formula & symmetry & system & functional & remark & volume [Å³/atom] & expt. \\
\hline
ordered Hg0.5Zn0.5Se & R3m, rhombohedral & (11-20)-plane biaxial strain: +2.4% & DFT (PBE) & - & 27.7 & - \\
tetragonal MoGe2 & - & (001)-plane biaxial strain: +0.5% & DFT (PBE) & - & 15.8 & unstrained MoGe2 (Pnma): volume = 15.65 Å³/atom (diffraction) \\
ordered Ta0.5Nb0.5N & Pm, monoclinic & (001)-plane biaxial strain: -1% & DFT (PBE) & - & 10.8 & - \\
Na2Ni2CS & P4mm, tetragonal & (001)-plane biaxial strain: +1% & PET-MAD-S 1.6 (machine-learned potential) & doubtful: it relaxed to a cell whose proportions differ from the given one's by over 8% & 18.1 & - \\
Nb5MoN6 & Amm2, orthorhombic & uniaxially strained by -1% along [010] & DFT (PBE) & - & 10.6 & - \\
In2NAs & R3m, rhombohedral & uniaxially strained by +1% along [0001] & DFT (r2SCAN) & - & 21.6 & - \\
Ti3Ta3C4Si2 & P3m1, trigonal & (0001)-plane biaxial strain: -1.6% & PET-OMat-S (machine-learned potential) & - & 12.3 & - \\
Ag & - & - & WC & - & 16.9 & volume = 17.05 Å³/atom (293 K, diffraction) \\